Q: What does harmonic transition-state theory on rev-vdW-DF2 give for the reaction Rh(acac)(CO)2* → Rh(acac)(CO)* + CO* on Rh(111) precovered with 10.2 Si per nm² (1.57 nm² cell, acac: acetylacetonate) (remark: this method missed its lab check on clean surfaces' barriers; may be too fast, as any rise to the separated fragments isn't counted)?
A: The log10 k$_f$(200 °C) in s⁻¹ is 4.7, the log10 k$_f$(300 °C) in s⁻¹ is 6.2, the log10 k$_f$(400 °C) in s⁻¹ is 7.2 and the log10 of the reactive uptake coefficient per gas-surface collision at T = 300 °C is 0.0.

Q: What does r2SCAN+rVV10 give for AlEt3 adsorbed on bare Si0.5Ge0.5(100), with buckled dimers (p(2×2)) (adsorbed without dissociation, 0.82/nm²) (remark: one random arrangement of the alloy; at best metastable, as a reacted form is lower in r2SCAN+rVV10)?
A: The shortest Al_ads–Ge_surf bond distance is 2.61 angstrom, the largest Δr(C–H) upon adsorption is 0.084 angstrom, the largest Δr(Al–C) upon adsorption is 0.070 angstrom and the largest C-C bond length change, adsorbed minus free molecule is -0.047 angstrom.

Q: What does LAK on r2SCAN geometries give for an O atom (bonded to 1 In, 1 Ga and 1 Zn; 3.52 Å from the defect) at an O vacancy holding one H (charge +1; as H on metal; the missing O was bonded to 1 In, 1 Ga and 2 Zn; nearest metals Ga at 1.9 Å, Zn at 2.4 Å, Zn at 2.5 Å, In at 2.8 Å and Ga at 3.3 Å) in amorphous InGaZnO$_4$ generated with a cooling rate of 270 K/ps (remark: such values missed their lab check; a learned potential made the glass)?
A: The ¹⁷O C_Q is -4.44 MHz.

Q: What does r2SCAN on r2SCAN+rVV10 geometries give for a Cl atom (bonded to Ge of the surface) of reacted HCl (split into Cl (on Ge) and H (on Ge)) on Ge(100)-p(2×2) (clean, buckled dimers) (at a coverage of 0.78/nm²) (remark: other products may be lower)?
A: The ground-state Bader charge of Cl is -0.57 e, the Bader charge of Cl with the core hole (hole charge included) is 0.07 e and the increase in the adsorbate's Bader electron population with the core hole (an overestimate of the charge transfer) is 0.36.

Q: What does scalar-relativistic CCSD(T) give for a free pair of neutral neon and tin atoms (lowest-energy state found, with respect to the isolated atoms) (remark: not checked against measurements)?
A: The pair interaction energy at an interatomic distance of 0.2 Å is 9132.6 eV, the pair interaction energy at an interatomic distance of 0.25 Å is 5617.9 eV, the pair interaction energy at an interatomic distance of 0.3 Å is 3700.5 eV, the pair interaction energy at an interatomic distance of 0.35 Å is 2581.8 eV, the pair interaction energy at an interatomic distance of 0.4 Å is 1857.9 eV and the pair interaction energy at an interatomic distance of 0.45 Å is 1348.1 eV.

Q: What does HSE give for O-site Te (TeO) in monoclinic HfO$_2$ (O site in a shell of 3 Hf, mean radius 2.08 Å, charge states +1 and 0 with net moments of 1 μB and 0 μB respectively) (remark: it has rearranged away from the named sites; one charge is never the lowest (negative U); such values missed their lab check)?
A: The lattice relaxation energy in charge state +1, starting from the relaxed structure of charge state 0 is 0.98 eV, the Huang–Rhys factor in charge state +1, starting from the geometry of charge state 0 is 35, the effective vibrational quantum ħΩ at charge +1 along the generalized coordinate Q between charge states +1 and 0 is 22 meV, the lattice relaxation energy in charge state 0, starting from the relaxed structure of charge state +1 is 1.12 eV, the Huang–Rhys factor in charge state 0, starting from the geometry of charge state +1 is 40 and the effective vibrational quantum ħΩ at charge 0 along the generalized coordinate Q between charge states +1 and 0 is 23 meV.

Q: What does optB88-vdW on rev-vdW-DF2 geometries give for an ordered monolayer of the alcohol C4H10O (R-OH → RO* + H*, R = butyl, H* on a surface anion) on clean anatase TiO$_2$(101) surface (remark: not checked against measurements; a small difference, which magnifies errors; at one density or more, protons moved, so the layer isn't quite the equation's product)?
A: The differential reaction energy per molecule from 2.58 to 3.45 molecules/nm² (negative = favorable) is -1.4 eV and the differential reaction energy per molecule from 3.45 to 5.17 molecules/nm² (negative = favorable) is -1.2 eV.

Q: What does B2GP-PLYP-D3(BJ)//ωB97X-D3(BJ) give for the gas-phase dissociative electron attachment e⁻ + AlCl2(NMe2) → AlCl2 + NMe2⁻ (remark: not checked against measurements)?
A: The thermodynamic threshold energy at 0 K is 3.55 eV.

Q: What does LDA on r2SCAN geometries give for shear displacement of 1/3[11$\bar{2}$0] across the (0001) slip plane in hexagonal TiB$_2$ (space group P6/mmm, #191) (cut between adjacent atomic planes with a spacing of 1.61 Å) (remark: not checked against measurements)?
A: The unstable SFE with both in-plane and out-of-plane relaxation is 3586 mJ/m².

Q: What does GGA-PBEsol give for tetragonal BePd$_2$ (space group I4/mmm, #139)?
A: The a is 2.738 angstrom and the c is 9.707 angstrom.
Experiment gives it a = 2.75, c = 9.715 Å (295 K, powder X-ray diffraction).

Q: What does HSE give for In replacing Al near the interface of an amorphous Al$_2$O$_3$ layer on amorphous InGaZnO$_4$ (site in the amorphous Al$_2$O$_3$ film, 1.4 Å off interface 1, CN = 4 (O)) (remark: one site in one model)?
A: The total spin moment in charge state 0 is 0.00 μ_B, the shortest bond distance from the In atom, to a neighbouring O, charge state 0 is 1.996 angstrom and the IAO-based partial atomic charge on In at total charge 0 is 1.35 e.

Task: estimate the LAK result for an O vacancy in a stack of monoclinic HfO$_2$(010) sandwiched between W(110) electrodes, with an excess of 5.6 O per nm² (site in the monoclinic-phase HfO$_2$ film with 3 Hf bonds, 3.9 Å from the electrode's outermost plane at interface 1, 9.4×10¹³ cm⁻²) (remark: one site in one model).
Answer: number of electrons transferred from the defect to the electrode (Bader) 1.11

Task: estimate the rev-vdW-DF2 result for Al(Me-amd)(CH$_3$)$_2$/RhAl(110) (Al/Rh termination) (Me-amd: N,N'-dimethylacetamidinate).
Answer: ΔE$_{ZPE}$ upon adsorption 0.06 eV, Bader charge on the adsorbate (net) -0.09 e, work function shift on adsorption at 1 adsorbate per 1.01 nm² -1.13 eV and top harmonic vibrational frequency of the adsorbed species 3064 cm^-1

Task: estimate the scalar-relativistic PBE0 result for a free pair of neutral iron and indium atoms (lowest-energy state found, with respect to the isolated atoms) (remark: not checked against measurements).
Answer: pair interaction energy at an interatomic distance of 0.7 Å 600.4 eV, pair interaction energy at an interatomic distance of 0.8 Å 363.4 eV, pair interaction energy at an interatomic distance of 0.9 Å 232.1 eV, pair interaction energy at an interatomic distance of 1 Å 150.8 eV, pair interaction energy at an interatomic distance of 1.1 Å 99.10 eV and pair interaction energy at an interatomic distance of 1.2 Å 65.16 eV

Q: What does r2SCAN+rVV10//rev-vdW-DF2 give for Si$_2$H$_6$ adsorbed on (112)-oriented, Si-terminated tetragonal MoSi$_2$ after prior adsorption of 7.3 O atoms/nm² (periodic surface cell of 1.24 square nanometres) (remark: the same calculation in rev-vdW-DF2 missed its lab check on clean surfaces; the surface itself rearranges; the layer rearranges into a lower form than its reference; may include a further rebuilding of the surface)?
A: The adsorption energy (negative values indicate binding) is -0.51 eV and the change in E$_{ads}$ with respect to the pristine surface (positive = less strongly bound) is -0.14 eV.

Q: What does r2SCAN+rVV10 give for TiI4 adsorbed on Si(100)-(2×1), with one OH and one H on each dimer, and every OH on the same side of the row (coverage 0.85 per nm², intact) (remark: not checked against measurements)?
A: The E$_{ads}$ (negative for stable adsorption) is -0.78 eV.

Task: estimate the HSE result for polar orthorhombic Hf$_{0.5}$Zr$_{0.5}$O$_2$ whose cation sites are 12.5% La and 6.25% Ge, with 3.12% of the O sites vacant to compensate (mechanically free, single Hf$_{13}$Zr$_{13}$La$_4$Ge$_2$O$_{62}$ SQS, monodomain, long axis as 1, polarization as 3, sign of P taken from the fluorite reference) (remark: not checked against measurements; the polar phase is strongly distorted).
Answer: elastic constant C$_{11}$ 277 GPa, elastic constant C$_{22}$ 342 GPa, elastic constant C$_{33}$ 332 GPa, elastic constant C$_{23}$ 120 GPa, elastic constant C$_{13}$ 86 GPa and elastic constant C$_{12}$ 118 GPa

Q: What does ωB97M-V//r2SCAN+rVV10 give for the ligand transfer F* + AlCl(CH3)2 → Cl* + AlF(CH3)2, which hands Cl to a top La atom (originally bonded to 9 F) on LaF3(0001) (1.33 nm² cell) (remark: not checked against measurements)?
A: The initial-state adsorption energy E$_{ads}$ (negative values indicate binding) is -1.92 eV, the E$_{rxn}$, isolated reactants to isolated products is -0.44 eV, the ΔE from separated reactants to adsorbed products, prior to desorption is -2.54 eV and the desorption energy (E$_{des}$) of the gas-phase product is 2.11 eV.

Task: estimate the optB88-vdW//rev-vdW-DF2 result for the reaction Ti(HN(CH3)2)(N(CH3)2)2Cp(NH)* → Ti(N(CH3)2)2Cp(NH)* + HN(CH3)2* on N/Ti-terminated TiN(100) (remark: this method puts whole depositions too far uphill).
Answer: reaction energy for separately adsorbed reactants and products -0.54 eV

Task: estimate the optB88-vdW//rev-vdW-DF2 result for CCHCHCHCH(C)O* dissociation to CCHCCHCH(C)O* + H* at the (10$\bar{1}$5) surface of ruthenium (remark: the same calculation in rev-vdW-DF2 missed its lab check).
Answer: forward barrier E$_a$,fwd, referenced to the adsorbed reactant 1.42 eV

Task: estimate the r2SCAN on r2SCAN+rVV10 geometries result for an F atom (bonded to Ta of the surface; one of 3 alike) of reacted ClF3 (split into Cl (on Ta) and 3 × F (on Ta)) on clean, distorted cubic TaN(100) surface (at a coverage of 0.65/nm²) (remark: the thin slab distorts; the surface is metastable, as it has a lower form; other products may be lower).
Answer: ground-state Bader charge of F -0.68 e, Bader charge of F with the core hole (hole charge included) 0.01 e and increase in the adsorbate's Bader electron population with the core hole (an overestimate of the charge transfer) 0.36

Q: What does LAK ΔSCF on r2SCAN geometries give for an In atom (with a share of the trapped electrons; neighbours O at 2.12, 2.18, 2.31 and 2.33 Å; nearest metal In at 3.03 Å; 3.92 Å from the defect) at interstitial H (charge -1; as a hydroxyl; nearest metals In at 2.6 Å, In at 2.6 Å, In at 2.8 Å, In at 2.9 Å and In at 3.0 Å) in amorphous phase of In-Ga-Zn-O with 10:1:1 cation stoichiometry (remark: not checked against measurements; a learned potential made the glass; it may ionize in a larger cell; metals trap two of the electrons, and in HSE06 such forms are almost never as stable as charge +1; includes a lasting rearrangement of the glass; without the cell's charged background, about 0.2 eV higher per unit of positive charge)?
A: The ΔE$_B$(In 3d) with respect to the pristine-film In average is -0.29 eV.

Task: estimate the ωB97M-V/SMD//B3LYP-D4 result for the first transition state encountered when liquid water cleaves the Si-O bond of Si(OH)$_3$-OSi(OH)F$_2$ (a cluster representing SiO$_2$) (3 further explicit waters, in pure water, associative path; at this point: Si-O forms and 2 H transfers).
Answer: bond order (Wiberg) of the Si–O linkage to the departing fragment 0.51, IAO net charge q(Si) of the central atom 1.87 e, leaving O atom charge (IAO) -1.04 e and Wiberg index of the developing Si···O bond 0.52

Task: estimate the optB88-vdW//rev-vdW-DF2 result for MoBr$_4$(a) → MoBr$_3$(a) + Br(a) on the Mo(110) surface with a preadsorbed nitrogen density of 8.0 atoms/nm² (periodic surface cell of 1.12 square nanometres) (remark: the same calculation in rev-vdW-DF2 missed its lab check on clean surfaces' barriers; the saddle has no imaginary mode on a rigid slab; the layer rearranges into a higher form than its reference, and a lower one may exist).
Answer: transition-state energy referenced to the vapor-phase reactant -2.89 eV